First-principles data

r²SCAN gives W₂SiGe₃ in C2, No. 5 (at the lattice parameters of Ti₂SiGe₃) a density of states within about 0.2 eV of the Fermi energy of 0.348 states/eV per atom, an unscreened plasma energy averaged over polarisation directions of 2.939 eV and an orientation-averaged ρλ product of 24.25 10⁻¹⁶ Ω m².
sX-LDA predicts that Zn₂Al₃InO₈ in R3̄m, No. 166 has a theoretical lowest direct bandgap of 4.610 eV.
GGA-PBEsol predicts that Ta2NbSi6 in C222 has a cell volume per atom of 14.3 Å3/atom.
Measurements on AlN (F-43m) find a smallest direct gap of 5.93 eV (film, spectroscopic ellipsometry). HSEsol predicts that cubic aluminium nitride in F4̄3m, No. 216 (uniaxial strain ε = -1% along [110]) has a theoretical lowest direct bandgap of 5.649 eV, an E_strained − E_unstrained of 1.104 meV atom⁻¹ and an axial stress under uniaxial loading (tensile positive) of -3.466 GPa.
r2SCAN+SOC gives Zr₃Cu₂ in I4/mmm, No. 139 a density of states within about 0.2 eV of the Fermi energy of 0.736 states/eV per atom.
r²SCAN predicts that Li₂H₄O₂BrI in Pmm2, No. 25 (uniaxial strain ε = -0.5% along [001]) has an E_strained − E_unstrained of 0.033 meV atom⁻¹ and an axial stress under uniaxial loading (tensile positive) of -0.151 GPa.
r²SCAN gives TaZr3C4 in Pm-3m a D_calc of 8.357 g/cc, a mean nearest-neighbour distance of 2.320 angstrom, a unit-cell parameter a of 4.640 angstrom and a mean Zr-site bond distance (CN = 6) of 2.320 angstrom.
HSEsol gives AlZr₄InC₂ in P6̄m2, No. 187 (at the lattice parameters of MgZr₄InC₂) a theoretical band-gap energy of 0.00 eV.
TM gives Cu2ZnGeSe2Te2 in Fmm2 (on the lattice of Cu2CdGeSe2Te2) a density of states within about 0.2 eV of the Fermi energy of 0.114 states/eV per atom.
MACE-MPA-0 (machine-learned potential) predicts that Ti2GeO6 in P-31m has a C44 of 118.8 GPa, a Hill-averaged Poisson ratio of 0.279, a longitudinal wave velocity of the polycrystalline aggregate of 8.597 km/s, a polycrystalline transverse sound velocity of 4.758 km/s and a Debye characteristic temperature from elastic data of 729.1 K.
r²SCAN gives Ga2AlN2P in Imm2 (+2.4% biaxial strain in the (001) plane) an E_strained − E_unstrained of 9.829 meV atom⁻¹ and a mean in-plane stress σ∥ (positive = tensile) of 4.715 GPa.
RPA@r2SCAN predicts that NaBaOH in P4/nmm, No. 129 has an E_form of -1.50 eV atom⁻¹.
GGA-PBEsol predicts that Co₃CuAl₂ in P4mm, No. 99 has a cell volume per atom of 11.4 Å3/atom.
r2SCAN0 gives Cs₂Sn₂O₃ in R3̄m, No. 166 a theoretical lowest direct bandgap of 2.478 eV.
r²SCAN predicts that hexagonal dilithium peroxide in P6₃/mmc, No. 194 (biaxial ε∥ = +1.6%, (0001) plane) has a strain along the (0001) plane normal of -0.195 %.
In the lab, unstrained Li2O (Fm-3m) shows a density of 2010 kg/m³, or 2.01 g/cm³ (298 K, theoretical density). r²SCAN gives anticotunnite dilithium oxide (biaxial ε∥ = +2.4%, (001) plane) a unit-cell parameter a of 5.176 angstrom, a unit-cell parameter b of 3.164 angstrom, a c of 5.741 angstrom, a D_calc of 2.111 g/cc, a mean nearest-neighbour distance of 1.937 angstrom and a min. Li–1NN distance of 1.932 angstrom.
GGA-PBEsol predicts that DyTi2Co2 in I4/mmm (-0.75% uniaxial strain along [100]) has a net magnetization of 0.97 Bohr magnetons per atom.
WC predicts that Ba2Te3S in P1 (remark: doubtful: it includes the strain energy of another functional's geometry) has an E_form of -1.20 eV atom⁻¹.
rigid-ion Morse (force field) predicts that Ti2SiO6 in P-31m has a cell volume per atom of 9.6 Å3/atom.
When Mg2GeO4 (Fd-3m) at ambient pressure is measured, the volume is 10.01 Å³/atom (diffraction). r2SCAN+D3(BJ) predicts that Mg2GeO4 in Cmc21 (at 5 GPa) has a cell volume per atom of 9.0 Å3/atom.
When unstrained NiTiO3 (R-3) is measured, the ordered moment is 2.25 μB (powder, for Ni, neutron diffraction). rVV10+U+SOC predicts that ilmenite NiTiO3 in R-3 (-1.5% uniaxial strain along [0001]) (remark: not the ground state) has a maximum local spin moment of 1.763 Bohr magnetons and a highest atom-resolved orbital moment mL in absolute value of 0.143 Bohr magnetons.
r²SCAN gives Cd₂MgS₂Se in Imm2, No. 44 (remark: without LO-TO splitting) a highest Γ-point phonon frequency of 338 cm⁻¹.
r²SCAN predicts that In2Al2N3Sb in Pm has an E_form of -0.35 eV atom⁻¹.
PBEsol+DMFT predicts that MoAlOCl₄ in C2/m, No. 12 has a largest paramagnetic-state d-shell local moment at long times of 0.592 Bohr magnetons, a highest instantaneous on-site magnetic moment of the d electrons of 1.756 Bohr magnetons and a ratio of the quasiparticle effective mass to the band mass of 1.623.
MACE-MPA-0 (machine-learned potential) gives SrNi₂As₂ in I4/mmm, No. 139 (biaxial ε∥ = +1.5%, (100) plane) (remark: without LO-TO splitting) a highest Γ-point phonon frequency of 190 cm⁻¹.
DFT-LDA predicts that Ba₂CuAuO₄ in P4/mmm, No. 123 (biaxial ε∥ = -2%, (100) plane) has a net magnetization of 0.00 Bohr magnetons per atom.
r2SCAN+SOC predicts that TaMoS₃Te in P3m1, No. 156 (ε_biax = +2% in the (0001) plane, all other strains zero) (remark: doubtful: a missing or small moment may come from starting with too little spin, or none) has a net magnetization of 0.01 Bohr magnetons per atom.
r2SCAN+D3(BJ) predicts that RbAgZnO₂ in I4mm, No. 107 has a cell volume per atom of 18.2 Å3/atom.
rSCAN gives InGaPAs in P3m1, No. 156 (remark: doubtful: it includes the strain energy of another functional's geometry) an E_form of -0.38 eV atom⁻¹.
GGA-PBEsol gives Zn₅OSe₄ in I4̄m2, No. 119 (remark: doubtful) a mean clamped-ion dielectric constant of 7.635 and a polarization-averaged long-wavelength refractive index of 2.763.
In the lab, BN (hexagonal (layered), P63/mmc) shows a smallest direct gap of 6.42 eV (film, 300 K, photocurrent excitation spectroscopy). GGA-PBEsol gives zincblende boron nitride (biaxial ε∥ = +1%, (111) plane) a theoretical lowest direct bandgap of 8.578 eV.
HSE12s gives PdNb2S4Se2 in C2/m (-0.5% uniaxial strain along [010]) a theoretical band-gap energy of 0.00 eV.